cubic Au3 Eu3 Sb4 [I-43d, #220]
functional: PBE+U
a: 10.33 Å

orthorhombic K3 Nb2 O9 Ta1 [Cmmm, #65]
functional: DFT (PBEsol)
a: 5.639 Å
unit-cell parameter b: 16.92 Å
cell parameter along the c axis: 3.987 Å
D$_{calc}$: 5.483 g/cm^3
mean nearest-neighbour (NN) spacing: 2.157 Å

lithium formate monohydrate (LiCH$_{3}$O$_{3}$), (001) plane strained biaxially by -1.5%
functional: PBE+D3(BJ)
a: 9.769 Å
cell parameter along the c axis: 4.883 Å
D$_{calc}$: 1.546 g/cm^3
mean nearest-neighbour (NN) spacing: 1.207 Å
shortest center-to-vertex distance in the H coordination polyhedron: 0.990 Å
largest H–ligand distance in the first coordination shell: 1.109 Å
observed: LiCH3O3 (Pna21): a = 9.986, b = 6.488, c = 4.852 Å (single crystal, 290 K, single-crystal X-ray diffraction, on the paper's own axes)

Mg3ZnO4 [Cmmm]
functional: DFT (PBEsol)
a: 5.971 Å
unit-cell parameter b: 8.452 Å
cell parameter along the c axis: 2.992 Å
D$_{calc}$: 4.448 g/cm^3
mean nearest-neighbour (NN) spacing: 2.102 Å
shortest Zn nearest-neighbor distance: 2.133 Å

rhombohedral Mn1 S1 [R-3m, #166], (0001) plane strained biaxially by -2.4%
functional: DFT (PBEsol)
a: 3.493 Å
cell parameter along the c axis: 8.851 Å
D$_{calc}$: 4.633 g/cm^3
mean nearest-neighbour (NN) spacing: 2.499 Å
shortest center-to-vertex distance in the Mn coordination polyhedron: 2.499 Å
largest Mn–ligand distance in the first coordination shell: 2.499 Å
observed: unstrained Mn1 S1 (Fm-3m): density = 4 g/cm³ (green form)

orthorhombic O8 Se2 V1 Y1 [Aem2, #39]
functional: PBE+U
a: 10.84 Å
unit-cell parameter b: 7.342 Å
cell parameter along the c axis: 8.177 Å
observed: a = 10.404, b = 7.59, c = 7.834 Å (298 K, diffraction, on the paper's own axes)

Bi2 Sb2 Se1 Te5, sheet
functional: DFT (PBEsol)
a: 4.246 Å
unit-cell parameter b: 7.355 Å
mean nearest-neighbour (NN) spacing: 2.942 Å
distance between the outermost atomic planes: 7.494 Å

MnCoNi6 [P4/mmm], +1.5% biaxial strain in the (001) plane
functional: DFT (PBE)
a: 3.598 Å
cell parameter along the c axis: 7.003 Å
D$_{calc}$: 8.536 g/cm^3
mean nearest-neighbour (NN) spacing: 2.495 Å
shortest center-to-vertex distance in the Ni coordination polyhedron: 2.480 Å
largest Ni–ligand distance in the first coordination shell: 2.544 Å